Simulation summary

As measured, ZnGeN2 (Pna21) has a band gap of 3.2 eV. With an optimally tuned hybrid with spin-orbit coupling, we obtain for tetragonal ZnGeN2 (space group I-42d, no. 122) a calculated band gap of 3.25 eV.
Calculations on ScHfTi2N4 (space group P63mc) with r²SCAN yield a net magnetic moment of 0.00 μB per atom.
Calculations on trigonal BaCaIr4 (space group P-3m1, no. 164) with r²SCAN yield a surface energy of the lowest termination of the easiest face of 0.34 J/m² and a work function of the lowest termination of the easiest face of 1.41 eV.
With r2SCAN+U, we obtain for trigonal ZnMnTeO6 (space group P321, no. 150) a shear modulus of 86 GPa and a Young's modulus of 224 GPa.
Calculations on the cubic ZrTaCo4 (100) surface (space group F-43m, no. 216) with r²SCAN yield a work function of 4.37 eV.
With the study of adsorption in the RPA (on RPBE's orbitals and structures), we obtain for the cubic Li2PdAu (110) surface (space group Fm-3m, no. 225) (sites: 2) an energy of H on one atom less that at its best other site, in the RPA of -0.08 eV.
Calculations on trigonal Cs2Cu3Au3S4 (space group P-3m1, no. 164) with r2SCAN+rVV10 yield a volume of 26.7 Å³ per atom.
As measured, Sr4IrO6 (R-3c) has a volume of 14.79 Å³/atom (diffraction). Calculations on rhombohedral Sr4IrO6 (space group R-3c, no. 167) with r2SCAN+rVV10 yield a volume of 14.6 Å³ per atom.
Calculations on triclinic BiGaHf2Ti4O16 (space group P-1, no. 2) with r2SCAN+rVV10 yield a bulk modulus of 188 GPa.
Calculations on the (114) surface of Pt2CuAl (space group I4/mmm) with r2SCAN+rVV10 yield a work function of 4.87 eV.
Calculations on tetragonal CaCuN (space group P42/mmc, no. 131) with r²SCAN yield a density of 4.30 g/cm³, an energy above competing phases of -62 meV/atom and a cohesive energy of 4.25 eV/atom.
Calculations on Mg2HgCdS4 (space group I-42m) with r²SCAN yield a bulk modulus of 59 GPa.
Calculations on Co2MoAl (space group Fm-3m) with r²SCAN yield a largest atomic moment of 1.35 μB, a magnetisation of 0.69 T, a size of the spin polarisation at Fermi level of 95 % and a lead of parallel spins over the best other order of 116 meV per magnetic atom.
In experiments on GeS (Pnma), the formation enthalpy is -69 kJ/mol (298 K). With optB86b-vdW, we obtain for GeS (space group P-3c1) a formation energy of -0.30 eV per atom.
With PBEsol, we obtain for LaDyO3 (space group Pnma) (remark: 4f moments left out) a net magnetic moment of 0.00 μB per atom.
Calculations on Si5O4N4 (space group Pmc21) with r²SCAN yield a bulk modulus of 154 GPa.